Relaxed structures from a DFT study of interstitial K in ZrO2 (Pca21)

They can include metastable forms and reference structures, such as a clean host or a free molecule. Learned potentials proposed many of the starting structures, and made any amorphous part.

A periodic cell (KO64Zr32, charge +1), relaxed in r2SCAN:
97
Lattice="10.5722 0 0 5.2861 -10.1442 0 5.2861 0 -10.1948" pbc="T T T"
Zr 16.052 -3.857 -10.192
Zr 10.689 -3.835 -10.166
Zr 13.383 -1.217 -10.172
Zr 10.545 -8.993 -10.137
Zr 8.114 -1.286 -10.131
K 13.299 -8.625 -9.938
O 14.786 -10.054 -8.897
O 19.933 -9.989 -8.869
O 17.276 -5.259 -8.914
O 11.986 -5.224 -8.933
O 9.348 -4.9 -8.906
O 14.635 -4.838 -8.941
O 12.066 -0.167 -8.915
O 6.737 -0.227 -8.818
O 11.311 -7.949 -8.416
O 16.584 -7.948 -8.393
O 8.666 -7.292 -8.409
O 6.033 -2.889 -8.375
O 11.32 -2.875 -8.366
O 8.686 -2.272 -8.394
O 13.95 -2.2 -8.33
O 13.851 -7.156 -8.216
Zr 10.425 -6.257 -7.663
Zr 15.67 -6.273 -7.672
Zr 18.359 -8.95 -7.621
Zr 7.764 -3.932 -7.626
Zr 13.069 -3.893 -7.621
Zr 5.163 -1.207 -7.612
Zr 10.445 -1.224 -7.618
Zr 13.023 -8.894 -7.349
O 9.138 -9.982 -6.351
O 6.498 -5.288 -6.36
O 11.809 -5.282 -6.364
O 9.16 -4.903 -6.365
O 14.468 -4.876 -6.351
O 11.798 -0.216 -6.376
O 14.405 -10.029 -6.336
O 6.459 -0.146 -6.286
O 9.864 -7.291 -5.903
O 15.093 -7.338 -5.89
O 7.216 -7.969 -5.849
O 7.228 -2.895 -5.824
O 12.508 -2.913 -5.81
O 4.595 -2.215 -5.81
O 9.86 -2.223 -5.796
O 12.469 -7.947 -5.666
Zr 16.003 -9.003 -5.155
Zr 8.101 -6.265 -5.12
Zr 5.454 -3.92 -5.08
Zr 10.739 -3.913 -5.082
Zr 13.393 -1.23 -5.111
Zr 10.655 -8.942 -5.029
Zr 13.45 -6.219 -5.048
Zr 8.078 -1.226 -5.042
O 9.324 -9.992 -3.824
O 14.657 -9.962 -3.803
O 6.761 -5.273 -3.804
O 12.017 -5.28 -3.806
O 9.366 -4.905 -3.816
O 14.696 -4.921 -3.793
O 6.703 -0.18 -3.795
O 11.988 -0.241 -3.83
O 5.999 -7.966 -3.478
O 8.75 -7.339 -3.423
O 6.031 -2.839 -3.307
O 3.379 -2.227 -3.288
O 11.283 -7.968 -3.204
O 13.988 -7.271 -3.247
O 11.291 -2.893 -3.249
O 8.677 -2.156 -3.236
Zr 7.723 -8.938 -2.703
Zr 13.076 -8.959 -2.577
Zr 13.092 -3.923 -2.566
Zr 7.747 -3.833 -2.598
Zr 5.115 -1.162 -2.552
Zr 10.418 -6.267 -2.532
Zr 10.455 -1.176 -2.526
Zr 5.275 -6.371 -2.446
O 9.134 -9.958 -1.308
O 7.014 -7.412 -1.308
O 11.789 -5.254 -1.26
O 6.468 -5.046 -1.282
O 9.178 -4.772 -1.312
O 6.53 -0.216 -1.266
O 6.493 -10.141 -1.231
O 14.402 -9.953 -1.246
O 3.859 -4.89 -1.248
O 1.952 -2.872 -0.755
O 12.513 -7.94 -0.743
O 4.535 -7.279 -0.689
O 9.793 -7.223 -0.675
O 7.248 -2.86 -0.704
O 4.583 -2.17 -0.742
O 9.931 -2.129 -0.676
Zr 8.062 -5.958 -0.097
Zr 10.87 -8.988 -0.012
Zr 13.363 -6.227 -0.003

A periodic cell (KO64Zr32, atomic moments summing to 0.9 μB), relaxed in r2SCAN with forces of up to 0.19 eV/Å left:
97
Lattice="10.5722 0 0 5.2861 -10.1442 0 5.2861 0 -10.1948" pbc="T T T"
Zr 10.696 -3.842 -10.165
Zr 13.386 -1.208 -10.179
Zr 10.572 -8.979 -10.145
Zr 8.128 -1.261 -10.135
K 13.309 -8.644 -9.986
O 14.782 -10.055 -8.891
O 19.932 -9.976 -8.88
O 17.265 -5.261 -8.91
O 11.948 -5.237 -8.9
O 9.33 -4.894 -8.909
O 14.634 -4.826 -8.916
O 12.063 -0.174 -8.913
O 6.722 -0.223 -8.813
O 16.578 -7.952 -8.392
O 11.298 -7.945 -8.41
O 8.654 -7.285 -8.4
O 6.028 -2.886 -8.369
O 11.321 -2.871 -8.365
O 8.687 -2.27 -8.379
O 13.943 -2.191 -8.327
O 13.857 -7.167 -8.219
Zr 15.663 -6.271 -7.67
Zr 10.419 -6.247 -7.663
Zr 18.356 -8.95 -7.629
Zr 7.757 -3.924 -7.63
Zr 13.067 -3.897 -7.627
Zr 5.156 -1.201 -7.619
Zr 10.442 -1.222 -7.62
Zr 13.016 -8.909 -7.388
O 9.139 -9.978 -6.357
O 6.495 -5.287 -6.355
O 11.809 -5.282 -6.35
O 9.158 -4.895 -6.365
O 11.8 -0.215 -6.375
O 14.403 -10.024 -6.337
O 14.46 -4.876 -6.343
O 6.462 -0.152 -6.288
O 7.219 -7.968 -5.858
O 9.867 -7.286 -5.896
O 15.102 -7.329 -5.883
O 7.233 -2.895 -5.82
O 12.511 -2.908 -5.812
O 4.599 -2.214 -5.809
O 9.867 -2.216 -5.788
O 12.479 -7.952 -5.684
Zr 16 -9 -5.162
Zr 8.1 -6.264 -5.124
Zr 5.455 -3.919 -5.07
Zr 10.745 -3.91 -5.077
Zr 13.399 -1.227 -5.113
Zr 10.668 -8.937 -5.034
Zr 13.445 -6.225 -5.046
Zr 8.081 -1.226 -5.041
O 9.33 -9.993 -3.834
O 14.658 -9.962 -3.805
O 6.768 -5.274 -3.798
O 12.021 -5.275 -3.798
O 9.368 -4.905 -3.82
O 14.698 -4.921 -3.791
O 6.707 -0.179 -3.796
O 11.987 -0.241 -3.829
O 5.995 -7.961 -3.502
O 8.748 -7.341 -3.431
O 6.04 -2.843 -3.307
O 3.381 -2.23 -3.296
O 11.288 -7.966 -3.213
O 13.986 -7.271 -3.243
O 11.289 -2.892 -3.25
O 8.676 -2.16 -3.234
Zr 7.714 -8.928 -2.703
Zr 13.076 -8.956 -2.574
Zr 13.092 -3.916 -2.552
Zr 7.759 -3.846 -2.571
Zr 5.121 -1.164 -2.55
Zr 10.404 -6.265 -2.519
Zr 10.455 -1.173 -2.522
Zr 5.278 -6.369 -2.435
O 9.163 -9.965 -1.327
O 14.418 -9.946 -1.252
O 6.972 -7.425 -1.334
O 11.796 -5.263 -1.257
O 6.454 -5.039 -1.28
O 9.199 -4.785 -1.309
O 6.54 -0.215 -1.27
O 3.855 -4.895 -1.248
O 1.221 -0.012 -1.234
O 1.938 -2.877 -0.754
O 12.519 -7.947 -0.742
O 4.524 -7.271 -0.679
O 9.815 -7.24 -0.69
O 7.253 -2.848 -0.706
O 4.591 -2.182 -0.748
O 9.932 -2.122 -0.669
Zr 8.053 -6.005 -0.052
Zr 10.861 -8.987 -0.016
Zr 13.355 -6.227 -0.003
Zr 10.757 -3.865 -0.004
